How well do first-principles methods describe C6H15N3O10P2 (P21)?

### Volume
| source | value | notes |
|---|---|---|
| r2SCAN+rVV10 | 8.92 Å³/atom | calculated |
| experiment | 9.29 Å³/atom | 293 K, diffraction |
| experiment | 9.14 Å³/atom | 120 K, diffraction |
| experiment | 9.22 Å³/atom | 120 K, diffraction |